First-principles data

Calculations on B1 ScS (at p = 5 GPa) with TPSS yield a density of states within about 0.2 eV of the Fermi level of 0.488 states/eV per atom and a mean Fermi velocity of 7.752 10⁵ m/s. Calculations on TiMoAl2 [I4/mmm] with DFT (PBEsol) yield a density of states within about 0.2 eV of the Fermi level of 0.591 states/eV per atom, a mean Fermi velocity of 4.606 10⁵ m/s, a Drude plasma energy (mean over directions) of 5.010 eV, a Drude plasma energy (in the basal plane) of 4.441 eV, a Drude plasma energy (along c) of 5.987 eV and a resistivity times mean free path, ρλ (mean over directions) of 10.40 10⁻¹⁶ Ω m². With DFT (PBEsol), we obtain for NbZr3N4 [P4/mmm] a density of states within about 0.2 eV of the Fermi level of 0.368 states/eV per atom. With DFT-LDA, we obtain for D022-TiGa3 (biaxially strained by -0.5% in the (001) plane) a density of states within about 0.2 eV of the Fermi level of 0.349 states/eV per atom, a mean Fermi velocity of 5.630 10⁵ m/s, an energy relative to the unstrained cell of 0.567 meV/atom and a mean in-plane stress, positive in tension of -1.513 GPa. Calculations on TiAl3 [P4/mmm] (at the lattice parameters of CoAl3) with DFT-LDA yield a density of states within about 0.2 eV of the Fermi level of 0.698 states/eV per atom. Calculations on CaCuO2 [P4/mmm] (-1% biaxial strain in the (100) plane) with DFT (PBE) yield a density of states within about 0.2 eV of the Fermi level of 0.175 states/eV per atom, a mean Fermi velocity of 6.665 10⁵ m/s, an energy relative to the unstrained cell of 1.657 meV/atom and a mean in-plane stress, positive in tension of -2.269 GPa. With DFT (PBE), we obtain for WC-type NbN (at p = 1.5 GPa) a density of states within about 0.2 eV of the Fermi level of 0.115 states/eV per atom. Calculations on Hf2TiN3 [P-3m1] with WC yield a density of states within about 0.2 eV of the Fermi level of 0.336 states/eV per atom. When Al (Fm-3m) is measured, the plasma energy is 12.5 eV (298 K, intraband Drude strength, optical) and the product of resistivity and mean free path is 7.6 10⁻¹⁶ Ω m² (single crystal, by Fuchs' model, residual resistivity against thickness). With RPBE, we obtain for Al a density of states within about 0.2 eV of the Fermi level of 0.411 states/eV per atom, a Drude plasma energy (mean over directions) of 12.47 eV and a resistivity times mean free path, ρλ (mean over directions) of 5.017 10⁻¹⁶ Ω m². With DFT-LDA, we obtain for TiWCuAl [F-43m] a density of states within about 0.2 eV of the Fermi level of 0.851 states/eV per atom and a mean Fermi velocity of 2.284 10⁵ m/s. With DFT (PBEsol), we obtain for D022 TaAl3 [I4/mmm] (at 6 GPa) a density of states within about 0.2 eV of the Fermi level of 0.144 states/eV per atom, a Drude plasma energy (mean over directions) of 1.991 eV, a Drude plasma energy (in the basal plane) of 1.952 eV, a Drude plasma energy (along c) of 2.066 eV, a resistivity times mean free path, ρλ (mean over directions) of 53.36 10⁻¹⁶ Ω m² and a resistivity times mean free path, ρλ (in the basal plane) of 60.24 10⁻¹⁶ Ω m². Calculations on δ-AuSn [P63/mmc] (at p = 4 GPa) with PW91 yield a density of states within about 0.2 eV of the Fermi level of 0.316 states/eV per atom and a mean Fermi velocity of 11.62 10⁵ m/s. Calculations on B2 VRu [Pm-3m] (+1.8% shear strain between [001] and [110]) with DFT-LDA yield a density of states within about 0.2 eV of the Fermi level of 1.583 states/eV per atom and a mean Fermi velocity of 3.059 10⁵ m/s. With DFT-LDA, we obtain for LaCu2 [P6/mmm] (+1.6% strain applied along the [0001] axis) a density of states within about 0.2 eV of the Fermi level of 0.584 states/eV per atom, a mean Fermi velocity of 5.604 10⁵ m/s, an energy relative to the unstrained cell of 0.940 meV/atom and a uniaxial stress, positive in tension of 0.873 GPa. Measurements on ScAl3 (Pm-3m) find a shear modulus of 68 GPa (L1_2, 298 K) and a Young's modulus of 166 GPa (L1_2, 298 K). With DFT (PBEsol), we obtain for L12 ScAl3 a density of states within about 0.2 eV of the Fermi level of 0.316 states/eV per atom, a shear modulus (Hill average) of 73.48 GPa, a Young's modulus (Hill average) of 174.0 GPa, an elastic constant C11 of 185.2 GPa, an elastic constant C12 of 44.98 GPa and an elastic constant C44 of 75.81 GPa. Calculations on TiMoN [R3m] with RPBE yield a density of states within about 0.2 eV of the Fermi level of 0.574 states/eV per atom and a mean Fermi velocity of 3.598 10⁵ m/s.